First-principles data

Rb6OBr4 (No. 167) was studied in hybrid DFT (HSE06), where its theoretical band gap equals 2.86 eV. Within hybrid DFT (HSE06), α-Sb2O3 is found to have a theoretical band gap of 4.55 eV. Experimentally, it has an optical gap of 4.0 eV (roughly, for indirect transitions, at an unstated temperature, by optical measurements). Sr3Co2O6 (No. 167) was studied in hybrid DFT (HSE06), where its theoretical band gap equals 2.69 eV. Within hybrid DFT (HSE06), Ca16TiSi7O32 (No. 1) is found to have a theoretical band gap of 6.43 eV. Within DD-r2SCANH with spin-orbit coupling, Ba2YTaO6 (No. 87) is found to have a theoretical band gap of 6.00 eV. As measured, Ba2YTaO6 (Fm-3m) has a band gap of 4.6 eV (powder, diffuse reflectance). Within hybrid DFT (HSE06), TiSn4O10 (No. 2) is found to have a theoretical band gap of 3.68 eV. TaNbV2Ni2 (No. 38) was studied in DFT (r2SCAN), where its theoretical band gap equals 0.00 eV. ScWN3 (No. 161) was studied in r2SCANh, where its theoretical band gap equals 2.45 eV.